First-principles data

compound & symmetry & system & functional & remark & result & observed \\
\hline
Bi$_{4}$AsTe$_{3}$SeBr & Cm & - & PBE+D3(BJ) & - & energy of mixing ΔE$_{mix}$ (reference states: Bi$_{4}$AsTe$_{4}$Br and Bi$_{4}$AsSe$_{4}$Br, both in space group C2/m) 5.605 meV atom⁻¹ & - \\
GeSc2Se2Te2 & Imm2 & (100) surface, 5.6 Å film & DFT-PBE & doubtful: it includes the strain energy of another functional's geometry & surface energy per unit area 0.08 J m⁻² & - \\
palladium & - & neutral H at an interstitial site ($\mathrm{H_{i}}$), supercell size: 27 atoms, reference: pure elements & DFT (LDA) & doubtful: it includes the strain energy of another functional's geometry & E$_{form}$ -0.83 eV & - \\
hafnium zirconium niobium nitride HfZr$_{3}$Nb$_{4}$N$_{8}$ & P$\bar{6}$m2 & - & DFT-PBEsol & - & electronic density of states near the Fermi level (within about 0.4 eV) 0.371 states/eV per atom; energy of mixing ΔE$_{mix}$ (reference states: HfNbN$_{2}$ and ZrNbN$_{2}$, both in space group P$\bar{6}$m2) 0.071 meV atom⁻¹ & - \\
C14 YOs$_{2}$ & P6$_{3}$/mmc & Hf-on-Y substitution (HfY), Hf doping level: 8.33% & DFT (r2SCAN) & - & electronic density of states near the Fermi level (within about 0.4 eV) 0.865 states/eV per atom & - \\
tantalum titanium carbide Ta$_{2}$TiC$_{3}$ & Immm & neutral H at an interstitial site ($\mathrm{H_{i}}$), supercell size: 30 atoms, reference: pure elements & DFT (r2SCAN) & - & E$_{form}$ 1.96 eV & - \\
ScP & P63/mmc & - & DFT-PBEsol & - & enthalpy of formation -1.50 eV per atom & ScP (Fm-3m): formation enthalpy = -343 kJ/mol (298 K, Knudsen effusion at 1767-2209 K) \\
GdZn intermetallic & Pm$\bar{3}$m & (110) surface plane, 7.7 Å slab & DFT-PBE & - & calculated band gap 0.00 eV & - \\
ZnCdGeSiO$_{6}$ & R3 & - & DFT (LDA) & - & electron effective mass 0.25 m_0 & - \\
HfTaCN & P1 & - & DFT-PBEsol & - & lattice constant a 3.098 angstrom; lattice parameter b 5.395 angstrom; lattice constant c 8.205 angstrom & - \\
titanium niobium vanadium oxide Ti$_{2}$NbVO$_{8}$ & P1 & neutral H at an interstitial site ($\mathrm{H_{i}}$), supercell size: 36 atoms, reference: pure elements & DFT (LDA) & - & E$_{form}$ 0.25 eV & - \\
ordered W$_{0.5}$Mo$_{0.5}$O$_{3}$ & Pc & - & PET-OMat-S (machine-learned potential) & - & bulk modulus B$_{0}$ 65 GPa & - \\